Calculated properties

| compound | space group | system | method | remark | result | lab value |
|---|---|---|---|---|---|---|
| YBaCuFeO5 | No. 99 | +1% [001] uniaxial strain | DFT-r2SCAN | not the ground state | unit-cell edge length a 3.859 Å; c 7.829 Å; D_calc 6.061 g/cm³; average nearest-neighbor distance ⟨dNN⟩ 2.068 Å; minimum distance from O to its nearest neighbors 1.835 Å; distance from O to its farthest first-shell neighbor 1.998 Å | unstrained YBaCuFeO5 (P4mm): a = 3.867, c = 7.656 Å |
| B19 VPt | Pmma | +1.6% uniaxial strain along [010] | DFT-r2SCAN | - | unit-cell edge length a 4.360 Å; b-axis length 2.724 Å; c 4.763 Å; D_calc 14.45 g/cm³; average nearest-neighbor distance ⟨dNN⟩ 2.666 Å; minimum distance from Pt to its nearest neighbors 2.666 Å | VPt (Pmma): a = 4.42 Å (on the paper's own axes) |